Formula; Space group; Method; Remark; Formation energy [eV per atom]; expt.
monoclinic Mg3N6Ti2Zr; No. 12; r2SCAN+rVV10; doubtful: it includes the strain energy of another functional's geometry; -1.7; -
cubic Al2F6Pd; No. 225; r²SCAN; -; -1.3; -
IrBiS; Pca21; PET-OMAD-S (machine-learned potential); -; -0.3; -
tetragonal Pt4Ru; No. 87; r²SCAN; -; 0.0; -
RbAuH2; R-3m; HSE06; -; -0.3; -
EuFeCoP2; I-4m2; rMS-RPBEl; -; -0.9; -
trigonal Co2Sn3; No. 164; r²SCAN; -; 0.2; -
Ca3PbTe2Br4; Pm; r2SCAN+rVV10; -; -1.9; -
tetragonal BaTe3 (barium tritelluride); No. 113; PBEsol+SOC; -; -0.9; -
orthorhombic Al6As3P2Sb; No. 25; PBEsol; -; -0.4; -
hexagonal GeS2 (germanium disulfide); No. 194; r2SCAN+D3(BJ); -; 0.0; GeS2 (P21/c): formation enthalpy = -125 kJ/mol (at 298 K, by fluorine bomb calorimetry)
rhombohedral AgInS2 (silver indium sulfide); No. 166; PET-OMAD-S (machine-learned potential); -; -0.4; -
monoclinic At6Br3LaSc2; No. 8; BEEF-vdW; -; -1.4; -
hexagonal C6N6O3; No. 176; rVV10; -; 0.0; -
tetragonal Cu8Rh; No. 139; r2SCAN+rVV10; -; 0.0; -
Mg2Ni; I4/mcm; LDA; doubtful: it includes the strain energy of another functional's geometry; -0.2; Mg2Ni (P6222): formation enthalpy = -36.3 kJ/mol (calorimetry)
hexagonal Al3Ni2; No. 194; rMS-RPBEl; -; -0.3; Al3Ni2 (P-3m1): formation enthalpy = -67.5 kcal/mol (298 K)
YFe2GeSi; I4mm; PET-OMat-S (machine-learned potential); -; -0.6; -
cubic PtSi2; No. 225; RPA@r2SCAN; -; -0.3; -
trigonal Cl2Mg2S; No. 164; HSE06+D3(BJ); -; -2.0; -
zinc-blende manganese mononitride; -; HSE06; -; 0.6; -
H2P2ZrO6; P-3m1; r2SCAN+D3(BJ); -; -2.3; -
rhombohedral AsBi4Ga2In3; No. 160; AM05; doubtful: it includes the strain energy of another functional's geometry; 0.0; -
tetragonal CdNa2SnTe4; No. 82; SOGGA11; -; -0.6; -
rhombohedral N2TiY; No. 166; r²SCAN; -; -1.8; -
tetragonal AgCl4Cs2F2Tl; No. 139; AM05; doubtful: it includes the strain energy of another functional's geometry; -1.4; -
orthorhombic ordered Ba0.25Ca0.75O; No. 65; SevenNet-l3i5+D3(BJ) (machine-learned potential); -; -2.9; -
orthorhombic Y2Se3 (yttrium(III) selenide); No. 70; PET-OMAD-S (machine-learned potential); -; -1.9; -
orthorhombic Hf2MgPt2; No. 71; r²SCAN; -; -0.9; -
thortveitite (Sc2Si2O7); C2/m; r²SCAN; -; -3.5; -
orthorhombic ordered BaSe0.75Te0.25; No. 47; r²SCAN; -; -2.3; -
CsSrAlI6; P312; r²SCAN; -; -1.5; -